HfSeS in #164, As on the Se site (As_{Se}) (site 1 of 2), on 1 of 16 sublattice sites
functional: r²SCAN+D3(BJ)
a: 3.682 angstrom
unit-cell parameter c: 24.22 angstrom
average nearest-neighbor distance at the 3-coordinate dopant site: 2.655 angstrom
relative variation of the volume per atom: -0.355 %

Zr3Ni3Sb4 in I-43d, Pt substituting for Ni, 1 in 12
functional: r²SCAN
a: 9.128 angstrom
average nearest-neighbor distance at the 8-coordinate dopant site: 2.751 angstrom
relative variation of the volume per atom: 1.152 %

PbGeO3 in #167
functional: GGA-PBEsol
a: 5.433 angstrom
unit-cell parameter c: 13.31 angstrom

diamond-cubic Ge, B on a lattice site (B_{Ge}), on 1 of 54 sublattice sites
functional: GGA-PBE
a: 5.717 angstrom
average nearest-neighbor distance at the 4-coordinate dopant site: 2.178 angstrom
relative variation of the volume per atom: -2.412 %

FeB-type TiSi in Pnma
functional: GGA-PBE
a: 6.532 angstrom
b-axis length: 3.647 angstrom
unit-cell parameter c: 5.006 angstrom
density: 4.230 g/cm^3
⟨dNN⟩: 2.487 angstrom
shortest nearest-neighbor distance: 2.406 angstrom
measured: a = 6.55, b = 3.64, c = 4.99 Å (published cell of synthetic TiSi, on the paper's own axes), density = 4.21 g/cm³ (X-ray)

NiCoSi4 in #123, As on the Si site (As_{Si}), 12.5% As doping, -1% biaxial strain in the (001) plane
functional: GGA-PBEsol
a: 3.733 angstrom
unit-cell parameter c: 5.520 angstrom
average nearest-neighbor distance at the 4-coordinate dopant site: 2.340 angstrom
relative variation of the volume per atom: 1.985 %

ZrGeO4 in #65
functional: DFT-LDA
a: 6.492 angstrom
b-axis length: 6.627 angstrom
unit-cell parameter c: 3.041 angstrom
density: 5.784 g/cm^3
⟨dNN⟩: 1.927 angstrom
Ge–neighbour distance averaged over the 6 closest atoms: 1.922 angstrom

Sc2PBr3 in #123
functional: GGA-PBE
a: 5.375 angstrom
unit-cell parameter c: 5.316 angstrom
density: 3.899 g/cm^3
⟨dNN⟩: 2.668 angstrom
Br–neighbour distance averaged over the 2 closest atoms: 2.668 angstrom

ZnMg2O3 in #164, Cu on the Zn site (Cu_{Zn}), on 1 of 4 sublattice sites
functional: GGA-PBEsol
a: 2.994 angstrom
unit-cell parameter c: 7.297 angstrom
average nearest-neighbor distance at the 6-coordinate dopant site: 2.134 angstrom
relative variation of the volume per atom: -0.300 %

alpha-Ga, Si on a lattice site (Si_{Ga}), on 1 of 32 sublattice sites
functional: GGA-PBEsol
remark: doubtful: the k-mesh, or the interpolation on it, may be too coarse
a: 4.595 angstrom
b-axis length: 7.577 angstrom
unit-cell parameter c: 4.448 angstrom

ordered InP0.5Sb0.5 in #160, C on the P site (C_{P}), doped with 25% carbon
functional: GGA-PBE
a: 4.300 angstrom
unit-cell parameter c: 22.02 angstrom
average nearest-neighbor distance at the 4-coordinate dopant site: 2.288 angstrom
relative variation of the volume per atom: -6.099 %

FeSe, ultrathin sheet
functional: GGA-PBE
remark: doubtful
a: 3.678 angstrom
thickness between the outermost atoms: 2.774 angstrom

Pa3Sb4 in #220, La on the Pa site (La_{Pa}), on 1 of 12 sublattice sites
functional: r²SCAN
a: 9.185 angstrom
average nearest-neighbor distance at the 8-coordinate dopant site: 3.254 angstrom
relative variation of the volume per atom: 1.336 %

ordered Hf0.75Ti0.25N in #139, C on the N site (C_{N}) (next to 4 Hf and 2 Ti), on 1 of 16 sublattice sites
functional: GGA-PBE
a: 4.491 angstrom
unit-cell parameter c: 8.992 angstrom
average nearest-neighbor distance at the 6-coordinate dopant site: 2.212 angstrom
relative variation of the volume per atom: 0.458 %

ordered NiGe0.25Si0.75 in #25
functional: r²SCAN
remark: doubtful: the k-mesh, or the interpolation on it, may be too coarse
a: 3.275 angstrom
b-axis length: 6.110 angstrom

Al3CoPtRu in #99, Cu on the Ru site (Cu_{Ru}), on 1 of 4 sublattice sites
functional: GGA-PBEsol
a: 2.986 angstrom
unit-cell parameter c: 8.682 angstrom
average nearest-neighbor distance at the 14-coordinate dopant site: 2.738 angstrom
relative variation of the volume per atom: -0.060 %

MoTaS4 in #187, Cl on the S site (Cl_{S}) (next to 3 Mo), on 1 of 16 sublattice sites
functional: PBE+D3(BJ)
a: 3.228 angstrom
unit-cell parameter c: 11.89 angstrom
average nearest-neighbor distance at the 3-coordinate dopant site: 2.481 angstrom
relative variation of the volume per atom: -0.877 %

In2AlNSb2 in P3m1
functional: GGA-PBEsol
a: 4.133 angstrom
unit-cell parameter c: 10.38 angstrom
density: 5.559 g/cm^3
⟨dNN⟩: 2.376 angstrom
shortest nearest-neighbor distance: 1.863 angstrom

In4PAs3 in Pmm2, Te substituting for As (site 2 of 2), 8.33% Te
functional: GGA-PBE
a: 4.370 angstrom
b-axis length: 8.737 angstrom
unit-cell parameter c: 6.178 angstrom
average nearest-neighbor distance at the 4-coordinate dopant site: 2.935 angstrom
relative variation of the volume per atom: 2.291 %

ordered Al1.5Ga0.5O3 in #8, Si on the Al site (Si_{Al}) (site 1 of 3), on 1 of 9 sublattice sites
functional: GGA-PBEsol
a: 11.94 angstrom
b-axis length: 2.959 angstrom
unit-cell parameter c: 5.743 angstrom
average nearest-neighbor distance at the 6-coordinate dopant site: 1.838 angstrom
relative variation of the volume per atom: 0.860 %

chalcopyrite CuInSe2 in I-42d
functional: GGA-PBEsol
a: 5.758 angstrom
unit-cell parameter c: 11.59 angstrom
density: 5.811 g/cm^3
⟨dNN⟩: 2.448 angstrom
shortest nearest-neighbor distance: 2.393 angstrom
measured: a = 5.785, c = 11.57 Å (chalcopyrite, 298 K), density = 5.75 g/cm³

Hf2ZrTiO8 in I-4
functional: GGA-PBEsol
a: 4.999 angstrom
unit-cell parameter c: 10.32 angstrom

ordered GaTe0.25Se0.375S0.375 in #156, Si on the Ga site (Si_{Ga}) (site 2 of 8), on 1 of 24 sublattice sites
functional: PBE+D3(BJ)
a: 3.787 angstrom
unit-cell parameter c: 31.67 angstrom
average nearest-neighbor distance at the 4-coordinate dopant site: 2.547 angstrom
relative variation of the volume per atom: -0.324 %

ScYO3 in #155, N on the O site (N_{O}) (site 1 of 2), on 1 of 18 sublattice sites
functional: r²SCAN
a: 5.598 angstrom
unit-cell parameter c: 14.65 angstrom
average nearest-neighbor distance at the 4-coordinate dopant site: 2.309 angstrom
relative variation of the volume per atom: 0.817 %

rock-salt CaS in #225
functional: GGA-PBEsol
a: 5.631 angstrom
density: 2.683 g/cm^3
⟨dNN⟩: 2.816 angstrom
S–neighbour distance averaged over the 6 closest atoms: 2.816 angstrom
measured: a = 5.69 Å (diffraction), density = 2.59 g/cm³ (oldhamite, calculated from X-ray cell)

ordered Na0.5Li0.5S in #156
functional: GGA-PBE
a: 4.227 angstrom
unit-cell parameter c: 20.52 angstrom

WZnO4 in #13, P on the O site (P_{O}) (2-fold site), on 1 of 16 sublattice sites
functional: r²SCAN
a: 4.787 angstrom
b-axis length: 6.709 angstrom
unit-cell parameter c: 4.834 angstrom
mean distance between the dopant and the closest atom: 2.252 angstrom
relative variation of the volume per atom: 17.91 %

Ti6CN5 in #2, B on the N site (B_{N}) (site 1 of 3), on 1 of 10 sublattice sites
functional: r²SCAN
a: 3.016 angstrom
b-axis length: 5.235 angstrom
unit-cell parameter c: 7.980 angstrom
average nearest-neighbor distance at the 6-coordinate dopant site: 2.144 angstrom
relative variation of the volume per atom: 1.438 %

ordered Ge0.5Si0.5O2 in #20, In on the Ge site (In_{Ge}), on 1 of 4 sublattice sites
functional: GGA-PBEsol
a: 7.188 angstrom
b-axis length: 7.237 angstrom
unit-cell parameter c: 7.109 angstrom
average nearest-neighbor distance at the 4-coordinate dopant site: 2.022 angstrom
relative variation of the volume per atom: 5.396 %

orthorhombic OsB2 in Pmmn
functional: GGA-PBE
a: 2.888 angstrom
b-axis length: 4.702 angstrom
unit-cell parameter c: 4.096 angstrom
density: 12.65 g/cm^3
⟨dNN⟩: 1.940 angstrom
shortest nearest-neighbor distance: 1.821 angstrom
measured: a = 4.684, b = 2.871, c = 4.075 Å (on the paper's own axes), density = 12.83 g/cm³ (orthorhombic, theoretical density)

ordered Zn0.5Cd0.5GeP2 in #82, In on the Cd site (In_{Cd}), on 1 of 4 sublattice sites
functional: GGA-PBEsol
a: 5.591 angstrom
unit-cell parameter c: 10.84 angstrom
average nearest-neighbor distance at the 4-coordinate dopant site: 2.540 angstrom
relative variation of the volume per atom: 1.091 %

Ti3AlC2 in P63/mmc
functional: GGA-PBE
a: 3.080 angstrom
unit-cell parameter c: 18.66 angstrom
measured: a = 3.08, c = 18.58 Å